compound  space group  case  theory  remark  result  expt.
CdPt6Li  P4/mmm  -  LDA  -  N(E) within ~0.2 eV of EF 0.716 states/eV per atom  -
L12 Zn3Nb  -  -  PBEsol  -  N(E) within ~0.2 eV of EF 0.340 states/eV per atom; mean Fermi speed 5.555 10⁵ m/s; isotropic shear modulus μ (Hill approximation) 80.89 GPa; VRH Young's modulus 203.3 GPa; single-crystal elastic constant C11 217.2 GPa; single-crystal elastic constant C12 100.2 GPa  -
Pd3MoW2Si3  I4mm  on the lattice of W2MoGe3Si3  r2SCAN  -  N(E) within ~0.2 eV of EF 0.856 states/eV per atom  -
PbZrNAs  P3m1  at 1 GPa  LDA  -  N(E) within ~0.2 eV of EF 0.412 states/eV per atom; mean Fermi speed 7.048 10⁵ m/s  -
Ge2SiC  P-6m2  -  rev-vdW-DF2  -  N(E) within ~0.2 eV of EF 0.244 states/eV per atom; mean Fermi speed 3.642 10⁵ m/s  -
PdPtGeSi  Pm  -1% uniaxial strain along [100]  LDA  -  N(E) within ~0.2 eV of EF 0.246 states/eV per atom  -
Hf4TaC5  R-3m  +2% biaxial strain in the (10-10) plane  PBEsol  -  N(E) within ~0.2 eV of EF 0.214 states/eV per atom; strain energy 17.25 meV/atom; ⟨σ∥⟩ (tension positive) 11.27 GPa  -
TiN  -  -  PBE  -  N(E) within ~0.2 eV of EF 0.429 states/eV per atom; mean Fermi speed 6.951 10⁵ m/s  -
Al6Ni  I4/mmm  -  PBEsol  -  N(E) within ~0.2 eV of EF 0.367 states/eV per atom  -
Hf2CO  R-3m  -  PBE  -  N(E) within ~0.2 eV of EF 0.263 states/eV per atom; mean Fermi speed 6.991 10⁵ m/s  -
CoNiGe2  Pmc21  +0.5% uniaxial strain along [010]  LDA  -  N(E) within ~0.2 eV of EF 0.339 states/eV per atom; strain energy 0.169 meV/atom; tension-positive uniaxial stress 0.759 GPa  -
InTi  P4/mmm  +1.5% uniaxial strain along [100]  PBEsol  -  N(E) within ~0.2 eV of EF 0.789 states/eV per atom; mean Fermi speed 3.721 10⁵ m/s; strain energy 1.539 meV/atom; tension-positive uniaxial stress 2.229 GPa  -
TiSi  Cmmm  +0.5% uniaxial strain along [001]  rSCAN  -  N(E) within ~0.2 eV of EF 0.539 states/eV per atom  -
L10 PdFe  -  -  PBEsol  -  N(E) within ~0.2 eV of EF 0.632 states/eV per atom; mean Fermi speed 4.690 10⁵ m/s; spin polarisation near the Fermi level -57.60 %; isotropic shear modulus μ (Hill approximation) 90.78 GPa; VRH Young's modulus 236.0 GPa; maximum local spin moment 2.869 μ_B  ordered moment 3.01 μB (for Fe, extrapolated from room temperature to 0 K, by neutron diffraction)
InAgLi2  F-43m  -  RPBE+SOC  -  N(E) within ~0.2 eV of EF 0.340 states/eV per atom; mean Fermi speed 9.849 10⁵ m/s  -
WNiCu2O6  R3  -  PBE+U  -  N(E) within ~0.2 eV of EF 0.325 states/eV per atom; spin polarisation near the Fermi level -100 %; maximum local spin moment 1.800 μ_B  -
VTaTiSi6  P2  -2% biaxial strain in the (001) plane  PBE  -  N(E) within ~0.2 eV of EF 0.282 states/eV per atom; strain energy 15.49 meV/atom; ⟨σ∥⟩ (tension positive) -9.293 GPa  -
AlAuCu2  Fm-3m  -  PBE  -  N(E) within ~0.2 eV of EF 0.267 states/eV per atom; mean Fermi speed 12.27 10⁵ m/s  -
NbWSe4  P-6m2  -  PBEsol  -  N(E) within ~0.2 eV of EF 0.467 states/eV per atom  -
Ca2Ge  P63/mmc  -  PBE  -  N(E) within ~0.2 eV of EF 0.084 states/eV per atom  -
CoCuIn2  P-6m2  at 12 GPa  PBEsol  -  N(E) within ~0.2 eV of EF 0.635 states/eV per atom; spin polarisation near the Fermi level -32.27 %; maximum local spin moment 0.570 μ_B  -
ReSnSe4  P-6m2  -  r2SCAN+rVV10  -  N(E) within ~0.2 eV of EF 0.454 states/eV per atom  -
ZrNb2CN2  I4/mmm  +1.5% biaxial strain in the (110) plane  PBEsol  -  N(E) within ~0.2 eV of EF 0.414 states/eV per atom; strain energy 10.27 meV/atom; ⟨σ∥⟩ (tension positive) 9.652 GPa  -
HfSiGe2  Pm  -  LDA  doubtful  N(E) within ~0.2 eV of EF 0.656 states/eV per atom; mean Fermi speed 3.787 10⁵ m/s  -
AuAg3In2  P-6m2  +2.4% biaxial strain in the (0001) plane  r2SCAN+D3(BJ)  -  N(E) within ~0.2 eV of EF 0.212 states/eV per atom  -
Ti3Hf3C4  P3m1  -  revPBE  doubtful  N(E) within ~0.2 eV of EF 0.293 states/eV per atom  -
In2AuSb3  Imm2  -  r2SCAN  -  N(E) within ~0.2 eV of EF 0.421 states/eV per atom  -
PdPtSi2  Pmn21  -  PBE  -  N(E) within ~0.2 eV of EF 0.273 states/eV per atom  -
Ti2TaWN4  P3m1  +3% biaxial strain in the (0001) plane  PBEsol  -  N(E) within ~0.2 eV of EF 0.433 states/eV per atom; strain energy 39.14 meV/atom; ⟨σ∥⟩ (tension positive) 20.05 GPa  -
SnLiSb  Cmc21  -  PBEsol  -  N(E) within ~0.2 eV of EF 0.291 states/eV per atom  -
AlTi4GeC2  P-6m2  +2.4% biaxial strain in the (0001) plane, other dimensions held  PBEsol  -  N(E) within ~0.2 eV of EF 0.395 states/eV per atom  -
MoW7  C2/m  -1.2% biaxial strain in the (001) plane  r2SCAN  -  N(E) within ~0.2 eV of EF 0.429 states/eV per atom; strain energy 8.265 meV/atom; ⟨σ∥⟩ (tension positive) -7.075 GPa  -